We ran r2SCAN+D3(BJ)-ATM on RbScTe2 (R-3m) and found that its volume per atom is 33.7 Å³ per atom. When Al5CuNi2 (Pm, #6) is calculated with MACE-MPA-0 (machine-learned potential), the volume per atom is 13.5 Å³ per atom. We ran r²SCAN on hexagonal GePd2 (P-62m, #189) and found that its volume per atom is 15.0 Å³ per atom. When CsIrO6Rb2 (Fm-3m, #225) is calculated with LDA, the volume per atom is 18.8 Å³ per atom. We ran LDA on B2Cu2SSe3 (C2, #5) and found that its volume per atom is 15.6 Å³ per atom. When BePbZnCdS4 (I-4) is calculated with PET-OMat-S (machine-learned potential), the volume per atom is 22.6 Å³ per atom. We ran GGA-PBEsol on zinc-blende GeSi and found that its volume per atom is 21.3 Å³ per atom. When CaCu5-type Pt5Sr ((10-10)-plane biaxial strain: +2.4%) is calculated with GGA-PBEsol, the volume per atom is 18.8 Å³ per atom. Experiment gives unstrained Pt5Sr (P6/mmm) a volume of 18.35 Å³/atom (diffraction). We ran BEEF-vdW on Mg2GeSiAs4 (I-42m) and found that its volume per atom is 25.1 Å³ per atom. When AuGa2La (R-3m, #166) is calculated with r²SCAN, the volume per atom is 22.2 Å³ per atom. When AgCu4Li5 (Cmmm, #65) (uniaxial strain ∥ [100]: -2.25%) is calculated with HSE12, the volume per atom is 14.2 Å³ per atom. We ran optB88-vdW on Bi2O2S (Pnnm, #58) and found that its volume per atom is 18.1 Å³ per atom.